DFT results

Q: What does DFT-r2SCAN give for Mg4Zn3 (P6_3/m, no. 176)?
A: The atomic volume is 18 Å³/atom.

Task: estimate the DFT-r2SCAN result for Pt6Ga8Al (R-3, no. 148).
Answer: atomic volume 16 Å³/atom

Q: What does DFT-r2SCAN give for ordered Mg0.5Zn0.5Hf0.5Zr0.5 (P4mm, no. 99)?
A: The atomic volume is 20 Å³/atom.

Task: estimate the DFT-r2SCAN result for Sr2InNbO6 (P2_1/c, no. 14).
Answer: atomic volume 13 Å³/atom
In the lab, it shows a volume of 13.35 Å³/atom (diffraction).